## InN (indium mononitride) (space group P-6m2)
DFT (LDA) results
volume: 12.6 Å^3/atom
experiment: InN (P63mc): volume 15.39 Å³/atom (diffraction)

## SbS (space group P-3m1)
SevenNet-l3i5+D3(BJ) (machine-learned potential) results
volume: 24.3 Å^3/atom

## Rh4NiPtAl6 (space group C2/m)
DFT-HSE06 results
Debye temperature from elastic constants: 469.2 K

## MgMn3Hg2Te6 (space group C2)
PBEsol+DMFT results
maximum dynamically screened moment of a d shell in the paramagnetic state: 4.825 μB
maximum short-time (τ = 0) d-shell moment: 4.843 μB

## Ta8Co (space group I4/mmm), (001) biaxial strain, ε_∥ = -3%, ε_⊥ = 0
DFT-HSE06 results
density of states within about 0.2 eV of the Fermi energy: 0.601 states/eV per atom
strain-induced change in total energy: 48.64 meV atom⁻¹
average in-plane stress (σ_xx + σ_yy)/2 (tensile > 0): -16.43 GPa

## Mn4Co8Pb3Si (space group R-3m)
DFT-r2SCAN results
net magnetization: 1.32 μB/atom

## YScAu2Cd2 (space group P4/mmm), ε_biax = +3% in the (110) plane
DFT-r2SCAN results
volume: 21.8 Å^3/atom

## VAu3 (space group Pm-3m), spins parallel
WC results
density of states within about 0.4 eV of the Fermi energy: 0.994 states/eV per atom
spin polarization P close to the Fermi level: 53.11 %
maximum local spin moment: 2.513 μB

## MgCdY6Al4 (space group P4/mmm)
DFT-PBEsol results
volume: 23.7 Å^3/atom

## C2N2S (space group Pbca), ε_biax = +2% in the (100) plane
rVV10 results
electron effective mass: 1.74 m_e

## C14H20MnN2S10 (space group P-1)
mTASK results
remark: doubtful
electron effective mass: 3.67 m_e

## 2H-TaS2 (space group P63/mmc), -1.2% uniaxial strain along [1-100]
optB88-vdW results
volume: 19.4 Å^3/atom
experiment: unstrained TaS2 (P63/mmc): volume 19.18 Å³/atom (diffraction)

## Mg2RuCu (space group P4/mmm)
optB88-vdW results
calculated band gap: 0.00 eV

## AlSc4N5 (space group I4/m)
DFT-r2SCAN results
volume: 10.9 Å^3/atom

## Fe2Co (space group P-3m1), ε_biax = +1.2% in the (0001) plane
DFT-PBEsol results
net magnetization: 2.28 μB/atom

## NiAgIr6 (space group P4/mmm), using the PtAgIr6 cell parameters
DFT-HSE06 results
net magnetization: 0.68 μB/atom

## ZnY2Pd3 (space group P4/mmm), ε_biax = -2% in the (001) plane
DFT-r2SCAN results
calculated band gap: 0.00 eV

## Al2TiO5 (dialuminium titanium pentaoxide) (space group Pnnm), ε_biax = +3% in the (010) plane
DFT (LDA) results
calculated E_g^dir: 3.624 eV

## LuGaSn2 (space group P4/nmm)
DFT-HSE06 results
remark: doubtful: it includes the strain energy of another functional's geometry
formation enthalpy: -0.35 eV atom⁻¹

## TiMo3S2Se4Te2 (space group P3m1)
r2SCAN+D3(BJ) results
formation enthalpy: -0.74 eV atom⁻¹

## Th4N2Bi2SO (space group C222), +0.5% biaxial strain in the (100) plane
DFT-HSE06 results
volume: 23.4 Å^3/atom

## WMoRuCo5 (space group C2), -1.6% uniaxial strain along [010]
DFT-r2SCAN results
volume: 11.6 Å^3/atom

## LaFeO3 (lanthanum iron oxide) (space group Imma), ε_biax = -1.6% in the (001) plane
DFT-r2SCAN results
volume: 12.0 Å^3/atom
experiment: unstrained LaFeO3 (Pnma): volume 12.14 Å³/atom (275 K, diffraction)

## SrIrRhO6 (space group P-31c)
DFT (LDA) results
density of states within about 0.4 eV of the Fermi energy: 0.734 states/eV per atom
spin polarization P close to the Fermi level: 6.74 %
maximum local spin moment: 0.564 μB

## Al4W5 (space group P-3m1)
DFT-PBEsol results
density of states within about 0.2 eV of the Fermi energy: 0.789 states/eV per atom

## MgBe3Se4 (space group P-43m), +3% biaxial strain in the (001) plane, other dimensions held
DFT-HSE06 results
electron effective mass: 0.42 m_e

## C52H46Se4 (space group P-1)
r2SCAN+rVV10 results
remark: doubtful
electron effective mass: 8.27 m_e

## Hf4Ru3Zn (space group P4/mmm)
SevenNet-l3i5 (machine-learned potential) results
formation enthalpy: -0.65 eV atom⁻¹

## Be4CdTe5 (space group I-4m2)
DFT-r2SCAN results
volume: 24.9 Å^3/atom

## MnNi6Al (space group P4/mmm)
r2SCAN+SOC results
density of states within about 0.2 eV of the Fermi energy: 0.568 states/eV per atom
maximum local spin moment: 3.622 μB
maximum absolute local orbital moment: 0.030 μB

## Nb2Mo2CN3 (space group P3m1), 6 GPa
DFT-r2SCAN results
density of states within about 0.2 eV of the Fermi energy: 0.366 states/eV per atom

## Ir2GaB2 (space group I4/mmm)
DFT-r2SCAN results
formation enthalpy: -0.31 eV atom⁻¹